CaHF [F-43m] (on the lattice of CdHF) was studied in HSE06@PBE, where its calculated band gap equals 6.3 eV.
Ge1 Mg1 N2 [P3m1, #156] was studied in DFT (LDA), where its energy of formation equals -0.7 eV/atom.
Ge1 O6 Si2 [C2, #5] (biaxially strained by +1.6% in the (010) plane) was studied in DFT-PBE, where its volume equals 14 Å³/atom.
Within DFT-r2SCAN, NbSnSe2Te2 [P2/m] is found to have a density of states within about 0.2 eV of the Fermi level of 0.400 states/eV per atom.
Ge1 Si1 [Cm, #8] (ε_[100] = +1.5%, uniaxial) was studied in DFT (LDA), where its energy relative to the unstrained cell equals 1.990 meV/atom and its uniaxial stress, positive in tension equals 2.077 GPa.
Within DFT-HSE06, a freestanding sheet of Mo2 S3 Se1 (+0.5% in-plane biaxial strain) is found to have a calculated smallest direct gap of 2.093 eV.
Within rSCAN, Ga3 In2 N5 [C2, #5] (ε_[010] = -3%, uniaxial) is found to have a mean electron mass of 0.11 m_e.
Li6O2ClBr [P4/mmm] was studied in DFT-PBE (remark: without LO-TO splitting), where its top optical phonon equals 546 cm-1.
Within PET-MAD-S 1.6 (machine-learned potential), C5 Hf1 Ta4 [C2/m, #12] (ε_[010] = -1.6%, uniaxial) is found to have a volume of 11 Å³/atom.
Cs2 I6 Pt1 [Fm3̄m, #225] was studied in DFT-HSE06, where its calculated smallest direct gap equals 1.231 eV. Measurements on it find an optical gap of 1.3 eV (powder, UV-vis-NIR with integrating sphere).
GaBSb2 [R3m] was studied in PET-MAD-S 1.6 (machine-learned potential), where its lowest optical phonon at the zone centre (negative if imaginary) equals 61.87 cm⁻¹.
L10 FeNi [P4/mmm] was studied in DFT-PBEsol, where its net moment equals 1.6 μB/atom. When Fe0.5Ni0.5 (alloy, Fm-3m) is measured, the saturation moment per atom is 1.69 μB (experimental value quoted from Swartzendruber et al.).
Within WC, L12 PdCu₃ [Pm3̄m, #221] is found to have a density of states within about 0.2 eV of the Fermi level of 0.381 states/eV per atom.
Ge1 Li2 S3 [Cc, #9] was studied in DFT-HSE06, where its calculated smallest direct gap equals 3.737 eV.
Within rSCAN, Ag1 Sb2 [P2₁/c, #14] is found to have a calculated band gap of 0.5 eV.
Si2 Ta1 Ti1 [Cmmm, #65] (cell parameters taken from ZrTiSi₂) was studied in DFT-PBEsol (remark: doubtful), where its mean Fermi velocity equals 4.106 10⁵ m/s.
InGaAsSb [P3m1] was studied in DFT-r2SCAN, where its volume equals 29 Å³/atom.
Mg1 Te4 Zn3 [Pmm2, #25] was studied in LAK, where its volume equals 31 Å³/atom.
C1 Si9 [I4̄, #82] was studied in GFN1-xTB (tight binding), where its transverse speed of sound in a polycrystal equals 4.890 km/s and its elastic Debye temperature equals 604.9 K.
Cd4 Hg1 S5 [Imm2, #44] was studied in r2SCAN+rVV10, where its hole mass (harmonic mean over directions) equals 0.299 m_e.
MgZnO2 [C2/m] (at 7.5 GPa) was studied in r2SCAN+D3(BJ)-ATM, where its volume equals 9 Å³/atom.
Be1 Li2 O4 Si1 [C222₁, #20] was studied in DFT-PBEsol, where its lattice constant a equals 6.859 Å, its lattice constant b equals 6.921 Å, its lattice constant c equals 6.115 Å, its density equals 2.631 g/cm³, its mean distance to the nearest neighbour equals 1.710 Å and its shortest distance from Si to its first shell of neighbours equals 1.636 Å. Experimentally, Be1 Li2 O4 Si1 (liberite, Pc) has a density of 2.688 g/cm³.
Al1 Cu2 Pt1 [Cmmm, #65] was studied in DFT (LDA), where its density of states within about 0.2 eV of the Fermi level equals 0.378 states/eV per atom and its mean Fermi velocity equals 6.550 10⁵ m/s.
Within DFT-PBEsol, Ge1 N4 Sn2 [R3m, #160] (remark: without LO-TO splitting) is found to have a top optical phonon of 787 cm-1.
Within DFT-PBE, Ba2 Nb1 O6 Zr1 [P4/mmm, #123] (biaxially strained by -0.8% in the (100) plane) is found to have a calculated band gap of 0.0 eV.
phenacite-type Ge₃N₄ was studied in DFT-PBE, where its calculated smallest direct gap equals 2.192 eV.
C2 Nb1 Si1 [P6₃mc, #186] was studied in MACE-MPA-0 (machine-learned potential), where its volume equals 13 Å³/atom.
Cu1 La1 O1 S1 [P4/nmm, #129] (ε_[110] = -3%, uniaxial) was studied in DFT-PBEsol (remark: without LO-TO splitting), where its top optical phonon equals 499 cm-1.
Within PET-OMat-S (machine-learned potential), Fe1 Li2 O3 [Cmc2₁, #36] (biaxially strained by -1% in the (100) plane) is found to have a volume of 11 Å³/atom.
Within HSE06@PBE, Cs3 O8 Ta1 [I4̄2m, #121] (biaxially strained by +3% in the (110) plane) is found to have a calculated band gap of 5.3 eV.
A freestanding sheet of Pt1 Se2 (in-plane uniaxial ε = +2.4%, ⊥ shortest lattice translation, other dimensions kept constant) was studied in PW91, where its hole mass (harmonic mean over directions) equals 0.681 m_e.
InAlMgO4 [R3m] (+4.5% shear strain between [11-20] and [0001]) was studied in DFT-PBE, where its mean electron mass equals 0.30 m_e.